Calculated properties

stannite Cu2CdGeTe4(102) was studied in the study of adsorption in HSE06 (starting from r2SCAN+rVV10's structures) (remark: at this coverage), where its hydrogen adsorption energy calculated with the HSE06 hybrid functional equals -0.27 eV.
hexagonal KDy3S4 (space group P63/mmc, hexagonal) was studied in r2SCAN (remark: 4f moments left out), where its net magnetization equals 0.00 μB per atom.
Within HSE06, monoclinic AsSe2 (space group C2, monoclinic) is found to have a calculated smallest direct gap of 1.28 eV and a calculated band-gap energy (incl. SOC) of 1.22 eV.
Within r2SCAN, tetragonal BaAl4(112) (space group I4/mmm, tetragonal) is found to have a γ_surf of 0.78 J/m².
Zn_i in LN-type zinc metastannate was studied in a hydrogen-like model (on r2SCAN's band mass) (remark: a hydrogen-like estimate), where its defect donor level below the conduction band edge equals 0.01 eV and its depth of the defect's deepest level from the nearer band edge equals 0.05 eV.
tetragonal ordered Hg0.2Cd0.8Te(121) (space group I-4, tetragonal) was studied in r2SCAN+rVV10, where its γ_surf equals 0.44 J/m².
Within r2SCAN+rVV10, CsBaVSe4 (space group P21/m) is found to have a calculated band gap of 1.28 eV.
Within r2SCANh, tetragonal Be8Cd7PbSn16P32 (space group P-4, tetragonal) is found to have a calculated band gap of 0.51 eV.
monoclinic Y3NTe3 (space group P21/c, monoclinic) was studied in r2SCANh, where its calculated smallest direct gap equals 2.01 eV, its calculated band-gap energy (incl. SOC) equals 1.81 eV, its ρ equals 5.53 g/cm3 and its formation energy ΔE_cp relative to the most competing phases equals 3 meV/atom.
Within a hydrogen-like model (on r2SCAN's band mass), Al_Pd in vysotskite (palladium sulfide) (space group P42/m, tetragonal) (remark: a hydrogen-like estimate) is found to have a defect donor level below the conduction band edge of 0.02 eV and a depth of the defect's deepest level from the nearer band edge of 0.02 eV.
Within r2SCAN+rVV10, the (01-13) surface of BiCuTe2 (space group P3m1) is found to have a γ_surf of 0.36 J/m².
tetragonal Li2BaSnTe4 (space group I-42m, tetragonal) was studied in r2SCAN+rVV10, where its calculated band gap equals 0.81 eV.
Within HSE06, orthorhombic Ti3Sb4O12 (space group Ccc2, orthorhombic) is found to have a net magnetization of 0.00 μB per atom.
Within r2SCAN+U, quasi-harmonic to first order, orthorhombic CrVO4 (space group Cmcm) is found to have an average linear thermal expansion coefficient at 300 K (r2SCAN+U) of 4.4 ppm/°C, a mean linear thermal expansion coefficient from 300 to 1000 K calculated with r2SCAN+U of 5.8 ppm/°C, an average Grüneisen parameter at 300 K (r2SCAN+U) of 0.53 and an αK_T at 300 K from r²SCAN+U of 1.34 MPa/K.
Ni7Rh3 (space group C2/m) was studied in r2SCAN (remark: 75% if the elements aren't told apart), where its area fraction of the dominant facet family in the Wulff shape equals 39 %.
H_i in hexagonal Mg14AlBi (space group P-6m2, hexagonal) was studied in r2SCAN (remark: sensitive to the k-mesh), where its binding energy E_b of one inserted H atom equals -0.04 eV.
Within HSE06, tetragonal K2BaSnTe4 (space group I-42m, tetragonal) is found to have a calculated smallest direct gap of 1.55 eV and a calculated band-gap energy (incl. SOC) of 1.47 eV.
Within r2SCAN, hexagonal Ca3Au2Cd3(11-21) (space group P-62m, hexagonal) is found to have a r2SCAN E_ads(CH4, molecular) of -0.15 eV.
Within r2SCAN+rVV10, the (110) surface of B2 HfRu (space group Pm-3m) is found to have a γ_surf of 2.85 J/m².
Within DD-RSH-CAM with spin-orbit coupling, trigonal ordered Mg0.8Cd0.2Te (space group P3m1, trigonal) is found to have a calculated band gap of 2.89 eV.
cubic CrIr3 (space group Pm-3m, cubic) was studied in r2SCAN, where its ρ equals 18.94 g/cm3, its formation energy ΔE_cp relative to the most competing phases equals -38 meV/atom, its cohesive energy equals 6.44 eV per atom and its electronic density of states at the Fermi level N(E_F) equals 0.70 per eV per atom.
Within r2SCAN, monoclinic Hf2Ti2N3(31-1) (space group C2/m, monoclinic) is found to have a r2SCAN E_ads(NH3, molecular) of -0.97 eV.
Within r2SCAN, rhombohedral Sc8Ti9TaB36(01-12) (space group R-3m, rhombohedral) is found to have a γ_surf of 2.88 J/m².
La2NiO4 (space group Cmce) was studied in HSE06, where its maximum local magnetic moment equals 1.64 μB, its μ_0M equals 0.00 T and its energy change from FM to the most stable non-FM ordering equals -115 meV per magnetic atom. As measured, La2NiO4 (Cmce) has an ordered moment of 1.7 μB (for Ni, roughly, by neutron diffraction).
CaC2S2O6F6 (space group R-3) was studied in a hybrid's calculation of manganese's light (HSE06 ΔSCF on r2SCAN+U's structure, scaled to measurement), where its Mn²⁺ emission energy equals 2.099 eV.
Within r2SCAN, tetragonal Sc6CoNi2 (space group I4/mcm, tetragonal) (face: (0 0 1)) is found to have a surface energy of the most stable (001) termination of 1.17 J/m² and a work function Φ of the (001) surface (lowest-energy termination) of 3.31 eV.
The (11-20) surface of Hf4Ru5In (space group R-3m) was studied in r2SCAN, where its work function equals 4.40 eV.
Within LDA, Nb15VN20 (space group Cm) is found to have a G-modulus of 181 GPa and a Young's modulus of elasticity of 454 GPa.
Within r2SCAN, without spin-orbit coupling, over all directions, rock-salt BaO (space group Fm-3m) is found to have a m_e* of 0.51 m0. Experiment gives BaO (phase not stated) an electron mass of 0.86 m_e (500 to 700 K, polaron, Hall mobility).
V_Ti^{0} in rhombohedral Ti8O13 (space group R-3, rhombohedral) was studied in r2SCAN+rVV10, where its change in total supercell magnetisation on introducing a vacancy equals 0.00 μB.
Within r2SCAN, tetragonal ordered Hf0.2Ti0.8N (space group I4/m, tetragonal) is found to have a net magnetization of 0.00 μB per atom.
O_i in trigonal Mg2ZnO3 (space group P-3m1, trigonal) was studied in r2SCAN, against HSE06's band edges, where its defect donor level below the conduction band edge equals 4.01 eV, its acceptor level above the VBM equals 3.97 eV and its depth of the defect's deepest level from the nearer band edge equals 1.00 eV.